Simulation summary

| Crystal | Symmetry | Case | Functional | Remark | Result | expt. |
|---|---|---|---|---|---|---|
| In | I4/mmm | - | DFT-PBEsol | - | DOS within ~0.2 eV of E<sub>F</sub> 0.466 states/eV per atom; Fermi velocity averaged over the Fermi surface 15.04 10⁵ m/s | - |
| Zr3SiO8 | P-43m | - | DFT-r2SCAN | - | V/N 10.6 A^3/atom | - |
| CuZnS<sub>2</sub> | P3m1 | neutral Zn on the Cu site (Zn<sub>Cu</sub>), biaxially strained by +2% in the (0001) plane, cell of 36 atoms | DFT-PBEsol | - | DOS within ~0.4 eV of E<sub>F</sub> 0.468 states/eV per atom | - |
| InI | Cmcm | S substitutional on I (S<sub>I</sub>), 1 of 12 replaced | MACE-MPA-0 (machine-learned potential) | doubtful: it includes the strain energy of another functional's geometry | energy of substitution 1.11 eV | - |
| Mo3ReS8 | Pmm2, No. 25 | - | GFN1-xTB (tight binding) | doubtful: it relaxed to a cell whose proportions differ from the given one's by over 8% | DOS within ~0.4 eV of E<sub>F</sub> 0.273 states/eV per atom; isotropic shear modulus μ (Hill approximation) 19.58 GPa; Young's modulus (Voigt–Reuss–Hill average) 52.15 GPa; ν<sub>H</sub> 0.332 | - |
| rock salt TaC | Fm-3m | neutral C vacancy (V<sub>C</sub>), supercell of 32 atoms | DFT-PBE | - | average outward movement of the atoms coordinating the defect site 0.040 Å; largest host-atom relaxation distance 0.040 Å | - |
| α-GeSe | - | - | rev-vdW-DF2 | - | V/N 23.4 A^3/atom | volume 22.57 Å³/atom (diffraction) |
| Cs<sub>2</sub>SnBr<sub>2</sub>I<sub>4</sub> | I4/mmm | - | DFT-PBE | - | calculated smallest direct gap 0.418 eV | Cs2SnBr2I4 (alloy, Fm-3m): band gap 1.4 eV (film, from diffuse reflectance spectra) |
| Ag<sub>3</sub>IBr<sub>2</sub> | P-3m1 | neutral Ag vacancy (V<sub>Ag</sub>) (next to 6 Br), supercell of 24 atoms | DFT-PBE | - | average outward movement of the atoms coordinating the defect site 0.086 Å; largest host-atom relaxation distance 0.086 Å | - |
| GaAlO<sub>3</sub> | R32 | - | MACE-MPA-0 (machine-learned potential) | - | V/N 9.3 A^3/atom | - |
| Al<sub>4</sub>As<sub>3</sub>Sb | Cm | (010) facet, 10.4 Å slab | HSE06@PBE | - | calculated smallest direct gap 1.592 eV | - |
| LaAu | Cmcm | Y substitutional on La (Y<sub>La</sub>), -0.5% equibiaxial strain parallel to (001), Y doping level 25% | DFT-r2SCAN | - | DOS within ~0.4 eV of E<sub>F</sub> 0.734 states/eV per atom | - |